According to r2SCAN+rVV10, a neutral Mo vacancy (site 4 of 4) in orthorhombic ordered MoS0.5Se1.5 in No. 25 (48-atom supercell) has an average outward movement of the atoms coordinating the defect site of -0.082 Å and a largest displacement magnitude among host-lattice atoms of 0.111 Å.

According to r2SCAN0, Mo substituting for Zn in ilmenite-type ZnSnO3 in R-3 (1 in 8) (remark: doubtful: the moment doesn't fit the electron count, so bands are partly filled on this k-mesh) has a calculated width of the largest electronic gap close to E_F of 2.126 eV, a calculated energy separation between the highest filled and lowest empty states of 0.000 eV, a net μ_spin per cell of 3 Bohr magnetons and a maximum site-projected spin moment of 2.019 Bohr magnetons. When undoped ZnSnO3 (R-3) is measured, the optical gap is 3.7 eV (at an unstated temperature, by optical absorption).

At the HSEsol level, Hf3Nb6Al5Hg in Cmmm (close pair) (remark: doubtful: it includes the strain energy of another functional's geometry) shows a binding energy E_b of the defect pair (negative for attraction) of -0.021 eV.

According to BLYP, a Re substitutional on Mo in cubic NbMoCr4 in No. 216 (site fraction 1/4) (remark: doubtful: it includes the strain energy of another functional's geometry) has a ΔE_sub of -0.13 eV.

At the r2SCAN+D3(BJ) level, an Ir substitutional on Cu in orthorhombic CuC2N3 in No. 63 (site fraction 1/6) shows a cell parameter a of 3.349 Å, a b-axis lattice constant of 5.721 Å, a c of 15.98 Å, a mean dopant-site bond length (CN = 2) of 1.909 Å and a relative change in mean atomic volume of -0.858 %.

At the HSE03 level, a W substitutional on Nb in tetragonal NbPt6In in No. 123 (site fraction 1/4) shows a near-Fermi-level density of states (DOS, window half-width ≈ 0.4 eV) of 0.362 states/eV per atom.

At the HSE level, a P substitutional on Si in rhombohedral Ge5Si in No. 155 (site fraction 1/8) (remark: doubtful: it includes the strain energy of another functional's geometry) shows a ΔE_sub of 0.71 eV.

According to r2SCAN+SOC, the (110) face of tetragonal ordered Mg0.5Zn0.5Hf0.5Zr0.5 in No. 99 (6.5 Å thick layer) has a vacuum work function of 3.68 eV.

At the r²SCAN level, the (111) surface of WMo in Fd-3m (10.9 Å film) shows a near-Fermi-level density of states (DOS, window half-width ≈ 0.2 eV) of 0.426 states/eV per atom.

At the r²SCAN level, rhombohedral Y2SnN in No. 166 shows a cell parameter a of 3.550 Å and a c of 22.83 Å.

At the PBEsol+D3(BJ) level, the (11-20) face of rhombohedral Ba2AuN in No. 160 (6.0 Å thick layer) shows an electron affinity (EA) of 1.37 eV.

According to r²SCAN, the (11-20) surface of La2ZnVO6 in R-3 (11.1 Å film) has an electron affinity (EA) of 3.90 eV.

According to r²SCAN, neutral H at an interstitial site in tetragonal LaRuIrP2 in No. 129 (30-atom supercell) has a largest displacement magnitude among host-lattice atoms of 0.078 Å.

According to GGA-PBEsol, ZrFeNiSi2 in I-4m2 has a bulk modulus K of 194 GPa.

According to DFT-LDA, the (100) surface of La2NiAl4Ge2 in I4/mmm (4.2 Å film) has a vacuum work function of 3.71 eV.

According to r²SCAN, tetragonal ScPd14Zn in No. 123 has a heat of formation of -0.32 eV atom⁻¹.